First-principles data

r2SCAN meta-GGA predicts that orthorhombic ordered ScSn₀.₇₅Ge₀.₂₅ (Pmm2) (-3% uniaxial strain along [001]) has an a-axis lattice constant of 4.053 angstrom, a length of lattice vector b of 4.236 angstrom, a unit-cell edge length c of 10.35 angstrom, a theoretical density of 5.688 g/cm3, a mean nearest-neighbour distance of 2.809 angstrom and a shortest center-to-vertex distance in the Sn coordination polyhedron of 2.812 angstrom.
HSE06 hybrid DFT predicts that triclinic ScInTeS₅ (P1) (on the lattice of InGaTeS5) has a conduction-band effective mass of 0.87 m_0.
rVV10 gives monoclinic C₆H₂₁BN₃P (Cc) a mean atomic volume of 8.1 Å3/atom. In experiments on C6H21BN3P (Cc), the volume is 8.66 Å³/atom (158 K, diffraction).
DFT (PBEsol) gives orthorhombic Mo₂WCo₅Ni₄ (Pmm2) a mean atomic volume of 11.3 Å3/atom.
r2SCAN meta-GGA gives tetragonal TiCu₂Al (P4/mmm) a DOS near EF (about ±0.2 eV) of 0.463 states/eV per atom, an average electron speed at the Fermi level of 5.909 10⁵ m/s, a spin polarization ratio near the Fermi energy of 9.98 % and a largest single-site spin moment (m_max) of 0.762 Bohr magnetons.
r2SCAN meta-GGA gives trigonal SrTaSbO₆ (P312) a theoretical band gap of 3.57 eV.
DFT (PBEsol) gives tetragonal Mg₄VO₅ (I4/m) (spins parallel) an a-axis lattice constant of 6.672 angstrom, a unit-cell edge length c of 4.237 angstrom, a theoretical density of 4.017 g/cm3 and a mean nearest-neighbour distance of 2.093 angstrom.
r2SCAN meta-GGA gives a 2D form of CrOCl (+1% uniaxial strain in its plane, at right angles to a shortest lattice vector, other dimensions held) a largest single-site spin moment (m_max) of 2.916 Bohr magnetons, a strain-induced change in total energy of 1.115 meV/atom and a uniaxial stress as force per unit width (positive for tension) of 1.912 N/m.
DFT (PBEsol) predicts that tetragonal Zr₂IrPt₃Si₄ (P4̄m2) has a formation energy per atom of -1.01 eV per atom.
r2SCAN+rVV10 predicts that monoclinic Ge₂H₆Zn (P2₁/c) has a theoretical density of 3.038 g/cm3, a mean nearest-neighbour distance of 1.633 angstrom, an a-axis lattice constant of 4.503 angstrom, a length of lattice vector b of 7.535 angstrom, a unit-cell edge length c of 8.066 angstrom and a cell angle beta (conventional cell) of 120.1 degrees.
DFT-LDA predicts that tetragonal AgCdSbS₄ (I4̄) has a harmonic mean of the directional hole effective masses of 0.341 m_0.
HSE06+D3(BJ) gives monoclinic C₂H₄N₂S₂ (P2₁/c) a conduction-band effective mass of 1.24 m_0.
r2SCAN meta-GGA gives tetragonal Sc₇BiO₄S₈ (I4mm) an a-axis lattice constant of 5.212 angstrom, a unit-cell edge length c of 26.30 angstrom, a theoretical density of 3.923 g/cm3 and a mean nearest-neighbour distance of 2.310 angstrom.
r2SCAN meta-GGA predicts that orthorhombic CuSiP₂ (Ima2) has a DOS near EF (about ±0.4 eV) of 0.291 states/eV per atom.
HSE06 hybrid DFT gives rhombohedral PbGe₃Te₄ (R3m) (at 2 GPa) an a-axis lattice constant of 8.491 angstrom, a unit-cell edge length c of 11.01 angstrom, a theoretical density of 6.777 g/cm3, a mean nearest-neighbour distance of 2.842 angstrom, a shortest center-to-vertex distance in the Pb coordination polyhedron of 3.007 angstrom and a d_max from Pb to its first coordination shell of 3.130 angstrom.
DFT (PBEsol) gives trigonal Fe₅Sn (P3̄m1) a formation energy per atom of 0.03 eV per atom.
HSE06 hybrid DFT gives zinc-blende InP (+4.5% shear strain between [001] and [110]) a theoretical band gap of 1.23 eV. In the lab, unstrained InP (F-43m) shows a band gap of 1.35 eV (300 K).
HSE06 hybrid DFT gives triclinic C₁₂H₃₆Cl₁₂O₆S₆Tc₃ (P1̄) (at 3 GPa) a largest single-site spin moment (m_max) of 2.266 Bohr magnetons.
r2SCAN meta-GGA predicts that monoclinic RhCu₄Al₅ (C2/m) (+4.5% biaxial strain in the (010) plane, other dimensions held) has a DOS near EF (about ±0.2 eV) of 0.289 states/eV per atom, a strain-induced change in total energy of 50.64 meV/atom and an avg. in-plane stress (+ = tension) of 11.46 GPa.
OFR2 predicts that monoclinic Rh₆Pt (C2/m) has a DOS near EF (about ±0.2 eV) of 1.403 states/eV per atom.
EAM (force field) gives tetragonal Au₅Cu₃ (P4/mmm) a second-order elastic constant C44 of 60.84 GPa, a Poisson's ratio νH in the Hill approximation of 0.384, an aggregate compressional wave velocity VP of 3.393 km s⁻¹, a transverse acoustic velocity vT in polycrystalline form of 1.473 km s⁻¹ and a θD from elastic constants of 200.6 K.
r2SCAN meta-GGA gives monoclinic Li₂CuSbS₄ (Pc) (-1% biaxial strain in the (001) plane) an a-axis lattice constant of 6.309 angstrom, a length of lattice vector b of 6.625 angstrom, a unit-cell edge length c of 10.13 angstrom, a theoretical density of 3.274 g/cm3, a mean nearest-neighbour distance of 2.329 angstrom and a shortest center-to-vertex distance in the S coordination polyhedron of 2.275 angstrom.
r2SCAN meta-GGA predicts that hexagonal BaGe₅ (P6/mmm) (remark: without LO-TO splitting) has an ω_max(Γ) of 221 cm^-1.
DFT (PBEsol) gives monoclinic Cu₂SiSe₃ (P2₁/c) (-0.75% biaxial strain in the (001) plane) a harmonic mean of the directional hole effective masses of 0.994 m_0, a strain-induced change in total energy of 0.614 meV/atom and an avg. in-plane stress (+ = tension) of -0.633 GPa.